Computed values

Nb (niobium) | GFN1-xTB (tight binding) | volume per atom 19 Å^3/atom [experiment: volume 18.07 Å³/atom (diffraction)]